DFT results

Formula  Symmetry  Case  Theory  Remark  Result  observed
MgPb3Ga4O10 (magnesium lead gallium oxide)  P1, triclinic  -  r2SCAN meta-GGA  doubtful  harmonic average of the effective mass of holes over crystal directions 2.298 m0  -
ordered GaP0.6Sb0.4  R3m, rhombohedral  -  DFT (PBEsol)  -  cell volume per atom 23.3 Å^3/atom  -
BaCu4As2 (barium copper arsenide)  Cmmm, orthorhombic  biaxially strained by -1.2% in the (100) plane  HSE06 hybrid DFT  -  cell volume per atom 18.5 Å^3/atom  unstrained BaCu4As2 (R-3m): volume 18.09 Å³/atom (diffraction)
AlInS2Se  Cc  -  DFT (PBEsol)  -  aggregate shear-wave velocity VS 1.974 km s⁻¹; elastic-constant Debye temperature TD 217.4 K  -
hexagonal Sc3In  -  -  r2SCAN meta-GGA  -  ρ_calc 4.464 g/cc; mean distance to the closest neighbouring atom 3.173 Å; a-axis lattice constant 6.437 Å; unit-cell edge length c 5.177 Å; ⟨dNN⟩ (Sc site, 12-fold coordination) 3.205 Å  density 4.38 g/cm³ (hexagonal), a = 6.421 Å (Ni3Sn type)
CuGaSn2O6 (copper gallium tin oxide)  R3, rhombohedral  -  BEEF-vdW  -  ΔEf -1.40 eV per atom  -
L12-ordered Ni3Co  -  biaxially strained by +1.6% in the (001) plane  MEAM (force field)  -  cell volume per atom 11.1 Å^3/atom  -
L12 TaCo3  Pm-3m, cubic  -  SCAN  -  N(E) within ~0.2 eV of EF 0.635 states/eV per atom; average vF 3.131 10⁵ m/s  -
Li2GaO2F  P-3m1, trigonal  -  r2SCAN meta-GGA  -  cell volume per atom 8.6 Å^3/atom  -
InBiO4  Cmmm  +0.75% biaxial strain in the (001) plane  DFT (PBEsol)  -  E(ε) − E(0) 0.984 meV per atom; average in-plane stress (σxx + σyy)/2 (tensile > 0) 1.552 GPa  -
Rb2I2BrCl3  R3m  -  r2SCAN meta-GGA  -  ΔEf -1.28 eV per atom  -
Hf4AuC2As  P-6m2, hexagonal  -  SCAN  -  calculated band-gap energy 0.00 eV  -